La2Ag3Ga (Cm) was studied in PET-OMat-S (machine-learned potential), where its atomic volume equals 24.3 Å3/atom. CdAlSbSe (R3m) was studied in PBEsol, where its atomic volume equals 28.5 Å3/atom. Within r2SCAN, La3FeBi (R3m) (-1% biaxial strain in the (0001) plane) is found to have an atomic volume of 28.9 Å3/atom. TaRh (Pmma) was studied in PBEsol, where its atomic volume equals 15.5 Å3/atom. Cd2Zn3S2Se3 (R3m) (+1% biaxial strain in the (11-20) plane) was studied in PBEsol, where its atomic volume equals 23.5 Å3/atom. RuW2AlN4 (P3m1) was studied in PBEsol, where its atomic volume equals 11.2 Å3/atom. I4BrF3 (Imm2) was studied in HSE06+D3(BJ), where its atomic volume equals 30.2 Å3/atom. Al3B2P3As2 (R3m) was studied in HSEsol, where its atomic volume equals 17.4 Å3/atom. C49 zirconium disilicide (-3% uniaxial strain along [100]) was studied in PBEsol, where its atomic volume equals 16.1 Å3/atom. As measured, unstrained ZrSi2 (Cmcm) has a volume of 16.71 Å³/atom (diffraction). Sn3Si2Ge (Cm) was studied in LDA, where its atomic volume equals 26.1 Å3/atom. Within PBEsol, TiMo2TaSi4 (Pmm2) is found to have an atomic volume of 14.8 Å3/atom. PbTe (lead telluride) (P6_3/mmc) (-1.2% biaxial strain in the (11-20) plane) was studied in TM, where its atomic volume equals 34.0 Å3/atom. In the lab, unstrained PbTe (Fm-3m) shows a volume of 33.36 Å³/atom (120 K, diffraction).